Rb2TiTeO6 (R3); r²SCAN; net moment: 0.00 μB/atom
Sc2MoO6(10-10) surface (P321, trigonal); PET-MAD; adsorption energy of whole CH4 by a learned potential, which relaxed the structures: -0.29 eV
LaMg2ZnP3 (P63/mmc); HSE; net moment: 0.00 μB/atom
delta-SrSiO3; HSE; computed band gap: 6.17 eV
Sc3TlB (Pm-3m, cubic); LDA; density: 6.06 g/cm³; energy above competing phases: 114 meV/atom; states at Fermi level: 0.96 per eV per atom
Ti4Cu2In5(10-1) surface (P2/m, monoclinic); r²SCAN; work function: 4.40 eV
Sb2Se2S (R-3m, rhombohedral), vanadium incorporated on the antimony sublattice; the study of a defect (r2SCAN+rVV10, against HSE06's band edges); defect's formation energy in mid-gap, under the growth that favours it: 0.42 eV
Ca8La(100) surface (I4/mmm, tetragonal); r²SCAN; surface energy: 0.56 J/m2
PbAu2F8 (I-4, tetragonal); r²SCAN; volume: 15.3 Å³/atom
orpiment (As2S3); r2SCAN+rVV10; bulk modulus: 21 GPa; vs measured: bulk modulus 13.3 GPa (monoclinic alpha (orpiment), 300 K, high-pressure powder XRD)
Ba8Sr23ZrO32 (P4/mmm); PBE0; computed band gap: 0.00 eV
Y2NiRh (Amm2), (001) surface, no spin; r²SCAN; surface energy: 0.98 J/m2
CuNbO3 (C2/m, monoclinic); an optimally tuned hybrid with spin-orbit coupling; computed band gap: 2.75 eV; vs measured: band gap 1.89 eV (powder, diffuse reflectance)
CsCl-type LuRh; r²SCAN; shear modulus: 53 GPa; Young's modulus: 140 GPa
FeAlO4(11-1) surface (P21/c, monoclinic); r²SCAN; surface energy: 0.81 J/m2
As2Te2S (P21/c); HSE; computed least direct gap: 1.29 eV; computed band gap with spin-orbit coupling: 1.09 eV